Calculated properties

* NaCl-type CrTe: PBE lattice parameter a 5.734 Å, theoretical density 6.329 g/cm3, average nearest-neighbor distance ⟨d_NN⟩ 2.867 Å, minimum nearest-neighbour distance 2.867 Å
* CsCl-type SiRu in Pm-3m: PBE lattice parameter a 2.937 Å [experiment: a = 2.9 Å (α, CsCl type)]
* ceria (CeO2), substitutional Zr on the Ce site, 1 in 8: PBE lattice parameter a 5.421 Å, average of the 8 shortest interatomic distances from the doping site 2.271 Å, relative variation of the volume per atom -2.294 %
* AuAgHg2 in Pmm2, Pd substituting for Au, under -1.5% of biaxial strain in the (001) plane (on the ordered crystal's own axes), 25% Pd: PBEsol lattice parameter a 3.012 Å, lattice parameter b 4.671 Å, lattice parameter c 5.223 Å, average of the 12 shortest interatomic distances from the doping site 2.939 Å, relative variation of the volume per atom -1.710 %
* NaBiSn2O6 in R3: PBEsol lattice parameter a 5.668 Å, lattice parameter c 14.04 Å
* AgCuS in Cmcm: PBEsol lattice parameter a 3.905 Å, lattice parameter b 6.728 Å, lattice parameter c 8.051 Å [experiment: a = 4.06, b = 6.66, c = 7.99 Å (diffraction, on the paper's own axes)]
* MoSSe in P-6m2, substitutional As on the Se site (site 1 of 2), 1 in 12: PBE+D3(BJ) lattice parameter a 3.216 Å, lattice parameter c 24.57 Å, average of the 3 shortest interatomic distances from the doping site 2.538 Å, relative variation of the volume per atom -0.733 %
* TiNiSi2 in Pmmm, substitutional Fe on the Ni site, 1 in 8: PBEsol lattice parameter a 3.507 Å, lattice parameter b 3.733 Å, lattice parameter c 3.800 Å, average of the 12 shortest interatomic distances from the doping site 2.579 Å, relative variation of the volume per atom 0.069 %
* gamma-Ni2SiO4: PBE lattice parameter a 8.123 Å [experiment: a = 8.045 Å (spinel)]
* InAl2P3 in P3m1, substitutional Zn on the Al site (site 1 of 2), 1 in 8: r2SCAN lattice parameter a 3.950 Å, lattice parameter c 9.784 Å, average of the 4 shortest interatomic distances from the doping site 2.383 Å, relative variation of the volume per atom -0.399 %
* PdNiGe in P4/nmm: PBE lattice parameter a 3.640 Å, lattice parameter c 6.298 Å [experiment: a = 3.595, c = 6.272 Å (PbFCl type, X-ray diffraction)]
* willemite-II Si3N4 in I-43d, substitutional Al on the Si site, 1 in 12: PBE lattice parameter a 6.521 Å, average of the 4 shortest interatomic distances from the doping site 1.869 Å, relative variation of the volume per atom 1.543 %
* HfZr2CN2 in P3m1: PBE lattice parameter a 3.269 Å, lattice parameter c 7.987 Å
* α-Ta2C in P-3m1, V substituting for Ta, 1 in 18: PBEsol lattice parameter a 3.087 Å, lattice parameter c 4.907 Å, average of the 3 shortest interatomic distances from the doping site 2.098 Å, relative variation of the volume per atom -1.001 %
* PbSi3C3Sn in P3m1: rev-vdW-DF2 lattice parameter a 3.137 Å, lattice parameter c 14.31 Å, theoretical density 6.072 g/cm3, average nearest-neighbor distance ⟨d_NN⟩ 2.064 Å, average interlayer distance d 14.31 Å
* Sc2GaAlN4 in P4/mmm: PBEsol lattice parameter a 3.057 Å, lattice parameter c 8.705 Å, theoretical density 4.952 g/cm3, average nearest-neighbor distance ⟨d_NN⟩ 2.135 Å, minimum nearest-neighbour distance 2.103 Å
* W3Mo2N5 in Cm: r2SCAN lattice parameter a 7.561 Å, lattice parameter b 2.858 Å, lattice parameter c 9.963 Å
* TiNb3Li4 in R-3m, under -1% of biaxial strain in the (111) plane: PBEsol lattice parameter a 8.666 Å, lattice parameter c 5.398 Å
* GeSb2Te4 in R-3m, substitutional Mg on the Sb site, 1 in 8: PBEsol lattice parameter a 4.187 Å, lattice parameter c 39.73 Å, average of the 6 shortest interatomic distances from the doping site 2.986 Å, relative variation of the volume per atom -0.447 %
* Sn2WMoS8 in Pmm2, substitutional Al on the Sn site (site 1 of 2), 1 in 4: rVV10 lattice parameter a 3.394 Å, lattice parameter b 12.00 Å, lattice parameter c 6.341 Å, average of the 6 shortest interatomic distances from the doping site 2.550 Å, relative variation of the volume per atom -0.965 %
* BiSbTe3 in P21/m: PBE+D3(BJ) lattice parameter a 7.499 Å, lattice parameter b 4.326 Å, lattice parameter c 10.30 Å, theoretical density 7.308 g/cm3, average nearest-neighbor distance ⟨d_NN⟩ 3.034 Å, lattice parameter β (conventional cell) 104.0 degrees
* Ti4CN3 in Pm-3m, substitutional S on the C site, 1 in 4: PBEsol lattice parameter a 4.273 Å, average of the 6 shortest interatomic distances from the doping site 2.294 Å, relative variation of the volume per atom 3.288 %
* 2-MnP4 in P-1, Fe substituting for Mn, 16.7% Fe: PBE lattice parameter a 5.116 Å, lattice parameter b 5.854 Å, lattice parameter c 5.874 Å, average of the 6 shortest interatomic distances from the doping site 2.266 Å, relative variation of the volume per atom 0.437 %
* Ge2SSe in Pmn21: rev-vdW-DF2 lattice parameter a 3.785 Å, lattice parameter b 21.61 Å, lattice parameter c 4.366 Å
* PdTiMoS6 in Cm, substitutional Sb on the S site (site 4 of 6), 1 in 18: r²SCAN+D3(BJ) (remark: doubtful) lattice parameter a 11.74 Å
* Al4P3As in Pm: r2SCAN lattice parameter a 6.405 Å, lattice parameter b 3.896 Å, lattice parameter c 6.750 Å
* Hf2S in P63/mmc: PBE lattice parameter a 3.381 Å, lattice parameter c 11.80 Å [experiment: a = 3.37, c = 11.79 Å (X-ray diffraction)]
* In2PAs in Pm: PBEsol lattice parameter a 7.312 Å, lattice parameter b 4.223 Å, lattice parameter c 10.35 Å
* Se2S7 in P1, substitutional As on the Se site (site 2 of 2), 12.5% As: PBE+D3(BJ) lattice parameter a 6.216 Å, lattice parameter b 6.247 Å, lattice parameter c 6.261 Å, average of the 2 shortest interatomic distances from the doping site 2.286 Å, relative variation of the volume per atom -0.045 %
* LiRh in P-6m2: PBEsol lattice parameter a 2.625 Å, lattice parameter c 4.326 Å [experiment: a = 2.649, c = 4.357 Å (WC type)]
* Hf3ZrO8 in P-4m2, substitutional Bi on the Hf site (site 1 of 2), 16.7% Bi: PBEsol lattice parameter a 3.593 Å, lattice parameter c 10.40 Å, average of the 4 shortest interatomic distances from the doping site 2.214 Å, relative variation of the volume per atom 3.003 %
* Cd2ZnTe3 in C2: PBEsol lattice parameter a 14.14 Å, lattice parameter b 6.346 Å, lattice parameter c 8.983 Å, theoretical density 5.836 g/cm3, average nearest-neighbor distance ⟨d_NN⟩ 2.704 Å, lattice parameter β (conventional cell) 108.1 degrees